TaNbO₅ [Pmc2₁], +2.4% biaxial strain in the (010) plane; PBEsol; volume 18.2 Å³ per atom
ordered Cd₀.₇₅Zn₀.₂₅S₀.₂₅Se₀.₇₅ [Pm], +0.8% biaxial strain in the (001) plane; PBE; volume 27.5 Å³ per atom
NbN [Fm3̄m], at 12 GPa; PET-OMAD-S (machine-learned potential); volume 10.1 Å³ per atom [expt.: NbN (Fm-3m) at ambient pressure: volume 10.57 Å³/atom (diffraction)]
CdHgSeTe [R3m], +2% biaxial strain in the (0001) plane; PET-MAD-S 1.6 (machine-learned potential); volume 33.0 Å³ per atom
SnHgSe₂ [P4̄m2]; PBEsol; volume 32.8 Å³ per atom
AuZn₂InSe₄ [I4̄2m]; PBE; volume 25.9 Å³ per atom
cubic LaAlO3 [Pm-3m]; PBEsol+D4; volume 10.6 Å³ per atom [expt.: volume 11.11 Å³/atom (diffraction)]
ordered LiTa₀.₅Nb₀.₅O₃ [R3̄], -2% uniaxial strain along [1-100]; SevenNet-0 (machine-learned potential); volume 10.9 Å³ per atom
Cu2InGaSe4 [I-4], -3% biaxial strain in the (001) plane; CHGNet 0.3.0 (machine-learned potential); volume 23.7 Å³ per atom
ε-Cu₃Sn [Pmmn], -3% uniaxial strain along [001]; PET-OMAD-S (machine-learned potential); volume 13.7 Å³ per atom [expt.: unstrained Cu3Sn (Pmmn): volume 14.05 Å³/atom (diffraction)]
GeBi₂Te₄ [I4̄m2], at 2 GPa; PBEsol; volume 31.1 Å³ per atom [expt.: GeBi2Te4 (R-3m) at ambient pressure: volume 29.61 Å³/atom (diffraction)]
CdSO₄ [Cmcm]; MACE-MPA-0 (machine-learned potential); volume 13.9 Å³ per atom [expt.: CdSO4 (Pmn21): volume 12.12 Å³/atom (diffraction)]
SnSi₅C₆ [P3m1]; GFN1-xTB (tight binding); volume 11.6 Å³ per atom
InBNP [R3m]; PBEsol; volume 13.7 Å³ per atom
Co2B [I4/mcm]; LDA; volume 8.1 Å³ per atom [expt.: volume 8.85 Å³/atom (diffraction)]
Sc2F3Cl3 [P-6m2]; r²SCAN+rVV10; volume 15.6 Å³ per atom
Ge₈Si₇C [Cm]; PBE; volume 20.6 Å³ per atom
hexagonal LiI; MACE-MPA-0+D3(BJ) (machine-learned potential); volume 30.9 Å³ per atom [expt.: LiI (Fm-3m): volume 27.00 Å³/atom (diffraction)]
HfZrSnS6 [P3m1], at 4 GPa; MACE-MPA-0 (machine-learned potential) (remark: doubtful: it relaxed to a cell whose proportions differ from the given one's by over 8%); volume 20.3 Å³ per atom
SnGe2N4 [Imma], +1% biaxial strain in the (001) plane; r²SCAN+rVV10; volume 11.1 Å³ per atom
ordered Sr₀.₂₅Ca₀.₇₅Si₂ [C222]; PET-OMat-S (machine-learned potential); volume 21.5 Å³ per atom
wurtzite GaSb; PBEsol; volume 28.5 Å³ per atom
TiN [F4̄3m]; PBEsol; volume 11.8 Å³ per atom [expt.: TiN (Fm-3m): volume 9.51 Å³/atom (diffraction)]
TaCuAl₂ [I4/mmm]; PBE; volume 15.6 Å³ per atom
W₂TiVS₈ [Cmm2]; r2SCAN; volume 18.6 Å³ per atom
Sb [Pm-3m]; PET-MAD-S 1.6 (machine-learned potential); volume 29.3 Å³ per atom [expt.: volume 31.55 Å³/atom (diffraction)]
NaCrO₂ [C2/m], at 12 GPa; MACE-MPA-0 (machine-learned potential) (remark: doubtful); volume 10.0 Å³ per atom
TaVO₅ [Pm], at 3 GPa; PET-OMat-S (machine-learned potential); volume 12.6 Å³ per atom [expt.: TaVO5 (Pnma) at ambient pressure: volume 16.19 Å³/atom (diffraction)]
vacancy-ordered double perovskite Cs₂SnCl₆ [Fm3̄m]; PBEsol; volume 30.8 Å³ per atom [expt.: volume 30.97 Å³/atom (diffraction)]
Hf₂AlTiC₄ [Pmmm], +1% uniaxial strain along [100]; LDA; volume 11.0 Å³ per atom
YZn₂ [Fd3̄m]; rev-vdW-DF2; volume 18.8 Å³ per atom
PdS [P4₂/mmc]; PBEsol; volume 18.4 Å³ per atom [expt.: PdS (P42/m): volume 17.07 Å³/atom (diffraction)]